Simulation summary

Li-Ti-Pt-In compound LiTiPtIn in F-43m, No. 216
functional: DFT (PBEsol)
mean atomic volume: 16 A^3/atom

V-Rh compound VRh in Pmma, No. 51
functional: SevenNet-l3i5 (machine-learned potential)
mean atomic volume: 14 A^3/atom
expt.: VRh (P4/mmm): volume = 13.58 Å³/atom (diffraction)

Al4SiC4 in P63mc, +0.75% uniaxial strain along [11-20]
functional: PET-OMat-S (machine-learned potential)
mean atomic volume: 11 A^3/atom
expt.: unstrained Al4SiC4 (P63mc): volume = 11.20 Å³/atom (298 K, diffraction)

H4SnNCl3 in R3
functional: GAM
mean atomic volume: 21 A^3/atom

H3SBr in R3m, +3% uniaxial strain along [1-100]
functional: PET-OMat-S+D3(BJ) (machine-learned potential)
mean atomic volume: 15 A^3/atom

La-Ag-Ga compound LaAg<sub>3</sub>Ga in I4mm, No. 107
functional: r2SCAN+SOC
mean atomic volume: 22 A^3/atom

MoHfTaC<sub>3</sub> (molybdenum hafnium tantalum carbide) in Imm2, No. 44
functional: hybrid DFT (HSE06)
mean atomic volume: 11 A^3/atom

As1 In1 O3 in R3m, No. 160
functional: DFT (PBEsol)
mean atomic volume: 16 A^3/atom

Be3 Se1 Te3 Zn1 in Pm, No. 6, -1% isotropic strain within the (100) plane
functional: PET-OMAD-S (machine-learned potential)
mean atomic volume: 22 A^3/atom

CsKTe (cesium potassium telluride) in P4/nmm, No. 129
functional: PET-OMAD-S+D3(BJ) (machine-learned potential)
mean atomic volume: 42 A^3/atom

Au1 Cd1 Cu1 Sn1 Te4 in I-4, No. 82
functional: SCAN+rVV10
mean atomic volume: 31 A^3/atom

Al3 As2 Sb1 in Imm2, No. 44, +3% isotropic strain within the (010) plane
functional: SCAN+rVV10
mean atomic volume: 26 A^3/atom

Na2ThBrCl5 in Cm
functional: r2SCAN+D3(BJ)
mean atomic volume: 29 A^3/atom

Mg<sub>2</sub>AgGaSe<sub>4</sub> (magnesium silver gallium selenide) in I-42m, No. 121
functional: DFT (LDA)
mean atomic volume: 25 A^3/atom

ordered Cd<sub>0.25</sub>Zn<sub>0.75</sub>Se in R3m, No. 160
functional: DFT (r2SCAN)
mean atomic volume: 24 A^3/atom

Mg-Sc-Rh compound Mg<sub>3</sub>Sc<sub>2</sub>Rh in P4/mmm, No. 123
functional: AM05
mean atomic volume: 20 A^3/atom

SrRuZnH<sub>6</sub> (strontium ruthenium zinc hydride) in R3m, No. 160
functional: OFR2
mean atomic volume: 11 A^3/atom

ordered GaMo<sub>0.5</sub>W<sub>0.5</sub>O<sub>4</sub>F in P-4m2, No. 115, +1.6% strain applied along the [100] axis
functional: hybrid DFT (HSE06)
mean atomic volume: 13 A^3/atom

KScS<sub>2</sub> (potassium scandium sulfide) in R-3m, No. 166
functional: DFT (PBEsol)
mean atomic volume: 22 A^3/atom
expt.: volume = 22.76 Å³/atom (292 K, diffraction)

CaPdCu2 in R3m
functional: DFT (r2SCAN)
mean atomic volume: 19 A^3/atom

ordered Mg<sub>0.2</sub>Cd<sub>0.8</sub>S<sub>0.4</sub>Se<sub>0.6</sub> in Imm2, No. 44, +1.5% isotropic strain within the (001) plane
functional: PET-OMat-S (machine-learned potential)
mean atomic volume: 28 A^3/atom

CuSn<sub>2</sub>GaO<sub>4</sub> (copper tin gallium oxide) in C2/m, No. 12
functional: HSE12s
mean atomic volume: 14 A^3/atom

CaBi2HfO6 in R3, -1.2% biaxial strain in the (0001) plane
functional: DFT (PBEsol)
mean atomic volume: 15 A^3/atom

Ta3Mn in P4/mmm
functional: hybrid DFT (HSE06)
mean atomic volume: 16 A^3/atom

ordered Ba<sub>0.5</sub>Ca<sub>2.5</sub>SrTa<sub>2</sub>O<sub>9</sub> in P-6, No. 174
functional: DFT (r2SCAN)
mean atomic volume: 15 A^3/atom

Ag1 S1 Se1 Y1 in P3m1, No. 156, -1% isotropic strain within the (0001) plane
functional: MS-B86bl
mean atomic volume: 25 A^3/atom

Ge8 Pb3 Sn1 in Pmm2, No. 25, external pressure of 1.5 GPa
functional: SevenNet-0 (machine-learned potential)
remark: doubtful: it relaxed to a cell whose proportions differ from the given one's by over 8%
mean atomic volume: 28 A^3/atom

CdHg2Se2Te in Imm2
functional: PET-OMat-S (machine-learned potential)
mean atomic volume: 33 A^3/atom

Ir1 La1 O6 Po1 in P312, No. 149
functional: optB88-vdW
mean atomic volume: 15 A^3/atom

Ba1 C1 O3 in Ama2, No. 40
functional: DFT (r2SCAN)
mean atomic volume: 16 A^3/atom
expt.: Ba1 C1 O3 (Pnma): volume = 15.23 Å³/atom (diffraction)

V-Ni-Pt-Pd compound V<sub>2</sub>Ni<sub>2</sub>PtPd in Pmm2, No. 25, -1% isotropic strain within the (100) plane
functional: WC
mean atomic volume: 12 A^3/atom

Cl4 K1 Rb1 Ru1 S2 in I-4m2, No. 119
functional: SCAN+rVV10
mean atomic volume: 25 A^3/atom